Calculated properties

tetragonal PtTl$_{2}$ (I4/mcm), neutral Tl interstitial, 24-atom cell by DFT-PBE => density of states within about 0.4 eV of the Fermi level 0.449 states/eV per atom
C54-titanium disilicide, substitutional Hf on the Ti site, 1 in 12 by DFT-PBEsol => density of states within about 0.4 eV of the Fermi level 0.355 states/eV per atom
rhombohedral Pt$_{3}$Se$_{4}$S$_{2}$ (R3), neutral S vacancy (site 2 of 2), 36-atom cell by PBE+D3(BJ) => density of states within about 0.4 eV of the Fermi level 0.248 states/eV per atom
trigonal GaAlNAs (P3m1) by r²SCAN+D3(BJ) => density of states within about 0.4 eV of the Fermi level 0.053 states/eV per atom
cubic Laves phase CaAl$_{2}$, neutral N interstitial, 24-atom cell by LAK => density of states within about 0.4 eV of the Fermi level 0.404 states/eV per atom
cubic gold (Fm-3m) by DFT (LDA) (remark: doubtful) => density of states within about 0.4 eV of the Fermi level 0.278 states/eV per atom
trigonal TiMoS$_{2}$Te$_{2}$ (P3m1), substitutional Ga on the Ti site, 1 in 4 by DFT (LDA) => density of states within about 0.4 eV of the Fermi level 0.333 states/eV per atom
tetragonal ThSiS (I4/mmm), substitutional O on the S site, 1 in 10 by DFT-r2SCAN (remark: doubtful) => density of states within about 0.4 eV of the Fermi level 0.175 states/eV per atom
ZrTiTe2Se2, sheet by r²SCAN+SOC => density of states within about 0.4 eV of the Fermi level 0.285 states/eV per atom
AlB2-type YB2 (P6/mmm), C substituting for B, 12.5% C by PW91 => density of states within about 0.4 eV of the Fermi level 0.285 states/eV per atom
NbMoS3Se (P3m1) by DFT-r2SCAN (remark: doubtful) => density of states within about 0.4 eV of the Fermi level 0.357 states/eV per atom
monoclinic Au$_{4}$N$_{3}$Br$_{2}$Cl (C2) by PBE+D3(BJ) => density of states within about 0.4 eV of the Fermi level 0.390 states/eV per atom
trigonal HfTi$_{2}$N$_{3}$ (P-3m1), substitutional Nb on the Hf site, 1 in 4 by RPBE => density of states within about 0.4 eV of the Fermi level 0.388 states/eV per atom
gamma-nickel by WC => density of states within about 0.4 eV of the Fermi level 1.523 states/eV per atom, spin polarisation near the Fermi level -64.02 %, largest spin moment on one atom 0.646 μB [measured: ordered moment 0.6 μB (for Ni, reduced to saturation at 0 K)]
hcp Ir (P63/mmc), Ni substituting for Ir, 1 in 36 by DFT-PBEsol => density of states within about 0.4 eV of the Fermi level 1.145 states/eV per atom
NbW2MoS8 (Pmm2), neutral W vacancy (site 2 of 2), 24-atom cell by DFT (LDA) => density of states within about 0.4 eV of the Fermi level 0.578 states/eV per atom
BaGe3 (R-3m) by DFT (LDA) (remark: doubtful) => density of states within about 0.4 eV of the Fermi level 0.425 states/eV per atom
orthorhombic Ti$_{2}$NbCN$_{2}$ (Amm2), neutral Nb vacancy (next to 2 C and 4 N), 24-atom cell by DFT-r2SCAN => density of states within about 0.4 eV of the Fermi level 0.340 states/eV per atom
PdPt2Ni3Ge2Si (Pm) by DFT-PBE => density of states within about 0.4 eV of the Fermi level 0.307 states/eV per atom, energy of mixing from Pt3Ni3Ge2Si and Pd3Ni3Ge2Si in the Pm structure -13.09 meV/atom
rocksalt vanadium(II) oxide by DFT (LDA) => density of states within about 0.4 eV of the Fermi level 1.141 states/eV per atom
tetragonal Co$_{2}$NiAl (I4/mmm), substitutional Cd on the Al site, 20% Cd by DFT-PBEsol => density of states within about 0.4 eV of the Fermi level 1.189 states/eV per atom, spin polarisation near the Fermi level -64.43 %, net spin moment of the cell 15.79 μB, largest spin moment on one atom 1.414 μB
monoclinic Zr$_{2}$As$_{3}$P (Pm), neutral As vacancy (site 4 of 6), 24-atom cell by DFT-PBE => density of states within about 0.4 eV of the Fermi level 0.320 states/eV per atom
ZrTi4N5 (R-3m) by DFT-r2SCAN => density of states within about 0.4 eV of the Fermi level 0.390 states/eV per atom
Hf4Nb2CN5 (P3m1), Sn substituting for Nb (next to 3 C and 3 N), 25% Sn by DFT-PBE => density of states within about 0.4 eV of the Fermi level 0.270 states/eV per atom